DFT results

| formula | space group | system | experiment | functional | remark | result |
|---|---|---|---|---|---|---|
| rhombohedral CuCrS$_{2}$ (copper chromium disulfide) | R3m, #160 | (11-20) face, 3.5 Å thin film | - | vdW-DF2 | - | work function 4.93 eV |
| ε-FeSi | P213 | neutral Si-on-Fe antisite, 32-atom cell | - | DFT-PBE | - | average outward displacement of the defect's nearest neighbors 0.022 Å; largest displacement of a host atom 0.163 Å |
| In2SiGeO7 | Cm | - | - | PBEsol+D3(BJ) | doubtful | harmonic mean of the directional hole effective masses 1.978 m_0 |
| Ga2NP | R3m | (11-20) surface, 5.3 Å film | - | DFT-PBEsol | - | surface energy 0.80 J m-2 |
| TaWMo | Fmm2 | (010) surface, 4.6 Å film | - | DFT-PBE | - | work function 4.56 eV |
| monoclinic ordered MoTe$_{1.5}$S$_{0.5}$ | Cm, #8 | free-standing 2D crystal, 2L | - | DFT (r2SCAN) | doubtful | VBM depth below vacuum 5.38 eV |
| trigonal calcium beryllium arsenide (CaBe$_{2}$As$_{2}$) | P-3m1, #164 | (11-20) face, 7.7 Å thin film | - | DFT (r2SCAN) | - | CBM depth below vacuum 2.55 eV |
| ZrTi2N3 | P-3m1 | neutral Ti vacancy, 24-atom cell, from the pure elements | - | DFT-PBEsol | - | defect formation enthalpy ΔH$_{f}$ 4.13 eV |
| tetragonal nickel thallium aluminum nitride (Ni$_{6}$TlAlN$_{2}$) | P4/mmm, #123 | neutral B interstitial ($\mathrm{B_{i}}$), 40-atom cell, chemical potentials of the pure elements | - | DFT (r2SCAN) | doubtful: it includes the strain energy of another functional's geometry | defect formation enthalpy ΔH$_{f}$ 1.58 eV |
| Ga2TeSe | P3m1 | sheet, 2 layers | - | PBE+D3(BJ) | - | harmonic mean of the directional hole effective masses 1.322 m_0 |
| orthorhombic ordered In$_{0.8}$Ga$_{0.2}$Sb | Imm2, #44 | (100) face, 6.8 Å thin film | - | DFT-PBEsol | - | CBM depth below vacuum 4.51 eV |
| In3NPAs | Cm | - | - | DFT (r2SCAN) | - | a 13.34 Å; lattice parameter b 3.998 Å; c-axis length 5.616 Å; mass per unit volume 5.674 g cm⁻³; average nearest-neighbour interatomic distance 2.322 Å; angle β between the conventional lattice vectors a and c 114.9 ° |
| hcp copper | - | (0001) face, 12.6 Å thin film | Cu (Fm-3m): work function = 4.47 eV | DFT (r2SCAN) | - | work function 4.80 eV |
| triclinic ordered Sb$_{2}$S$_{0.5}$Se$_{1.5}$Te | P1, #1 | neutral Se-on-Te antisite defect ($\mathrm{Se_{Te}}$) (site 2 of 2), 30 atoms/cell | - | rev-vdW-DF2 | - | calculated widest band gap in the vicinity of the Fermi level 0.382 eV; calculated energy gap between occupied and unoccupied states 0.382 eV |
| trigonal ordered InAs$_{0.5}$Sb$_{0.5}$ | P3m1, #156 | (11-20) face, 9.0 Å thin film | - | hybrid DFT (HSE06) | - | CBM depth below vacuum 3.83 eV |
| SmSI-type hafnium nitride chloride | - | +1.6% biaxial strain in the (0001) plane, indexed on the ordered cell | unstrained HfNCl (β, R-3m): band gap = 3.5 eV (indirect, approximate) | DFT (r2SCAN) | - | calculated widest band gap in the vicinity of the Fermi level 2.496 eV; calculated energy gap between occupied and unoccupied states 2.496 eV |
| orthorhombic TiGeO$_{4}$ | Cmmm, #65 | (010) face, 12.9 Å thin film | - | DFT-PBEsol | - | surface energy 0.92 J m-2 |
| Ba6SnSiO10 | I-42m | - | - | PBE0 | - | calculated band gap 4.13 eV |
| L10 PdPt | P4/mmm | (110) surface, 5.8 Å film | - | DFT (r2SCAN) | - | density of states N(E) averaged over approximately E$_{F}$ ± 0.2 eV 1.808 states/eV per atom |
| orthorhombic ordered Cd$_{0.5}$Zn$_{1.5}$SnO$_{4}$ | Imm2, #44 | neutral O monovacancy ($\mathrm{V_{O}}$) (next to 1 Cd, 1 Sn and 2 Zn), 28 atoms/cell | - | DFT-PBEsol | - | average outward displacement of the defect's nearest neighbors -0.084 Å; largest displacement of a host atom 0.377 Å |
| PtNiGe2 | Pmc21 | (110) surface, 12.4 Å film | - | DFT (r2SCAN) | doubtful: it includes the strain energy of another functional's geometry | surface energy 1.13 J m-2 |
| triclinic Hf$_{3}$Zr$_{4}$ON$_{6}$ | P-1, #2 | small pair separation | - | DFT-PBE | - | density of states N(E) averaged over approximately E$_{F}$ ± 0.4 eV 0.346 states/eV per atom; pair association energy (negative favors association) 0.170 eV |
| KLi4NbO5 | P-1 | - | a = 8.169, b = 5.922, c = 5.897 Å (single crystal, X-ray diffraction, on the paper's own axes) | DFT (r2SCAN) | - | a 5.778 Å; lattice parameter b 5.890 Å; c-axis length 8.213 Å |
| monoclinic Au-Co-Sn compound AuCo$_{3}$Sn$_{4}$ | P2/m, #10 | - | - | PET-OMat-S (machine-learned potential) | - | V/N 18.6 Å³ per atom |
| monoclinic Si (silicon) | C2/m, #12 | (110) face, 10.2 Å layer with hydrogen surface passivation | - | DFT-PBEsol | - | z$_{max}$ − z$_{min}$ of the non-H nuclei in the slab 9.554 Å; shortest distance between non-H atoms 2.318 Å |
| trigonal ordered Si$_{0.5}$Ge$_{0.5}$ | P3m1, #156 | (11-20) face, 6.0 Å layer with hydrogen surface passivation | Si0.5Ge0.5 (alloy, amorphous): optical gap = 1.43 eV (film, hydrogenated a-Si,Ge:H, about 50 at.% Ge, magnetron sputtered, Tauc plot) | PBEsol0 | - | calculated band gap 2.78 eV |
| orthorhombic NbTi$_{3}$Si$_{2}$Ge$_{2}$ | Pmmm, #47 | substitutional Al impurity at the Ge site ($\mathrm{Al_{Ge}}$), with 25% aluminum | - | DFT (r2SCAN) | - | a 3.643 Å; lattice parameter b 4.407 Å; c-axis length 7.682 Å; mean dopant–neighbour distance over the 12 closest atoms 2.815 Å; per-atom volume change ΔV/V$_{0}$ -0.986 % |
| hexagonal MoP (molybdenum phosphide) | P-6m2, #187 | - | volume = 14.35 Å³/atom (diffraction) | r2SCAN+SOC | - | V/N 14.4 Å³ per atom |
| monoclinic chromium titanium sulfide (Cr$_{2}$TiS$_{4}$) | C2/m, #12 | (001) face, 15.8 Å thin film | - | r2SCAN+rVV10 | - | density of states N(E) averaged over approximately E$_{F}$ ± 0.2 eV 0.576 states/eV per atom; spin polarization near the Fermi level 54.16 %; maximum local spin moment 2.702 Bohr magnetons |
| orthorhombic TiVGe$_{2}$Si$_{2}$ | F222, #22 | (110) face, 4.1 Å thin film | - | DFT (r2SCAN) | - | density of states N(E) averaged over approximately E$_{F}$ ± 0.2 eV 0.463 states/eV per atom |
| Ge3SSeTe | P3m1 | (11-20) surface, 9.9 Å film | - | DFT (r2SCAN) | doubtful: it includes the strain energy of another functional's geometry | surface energy 0.18 J m-2 |
| rhombohedral ordered AlAs$_{0.5}$Sb$_{0.25}$P$_{0.25}$ | R3m, #160 | neutral As-on-Al antisite defect ($\mathrm{As_{Al}}$) (next to 1 As and 3 Sb), 32 atoms/cell | - | DFT (LDA) | - | net spin magnetisation per cell 0.090 Bohr magnetons; maximum local spin moment 0.014 Bohr magnetons |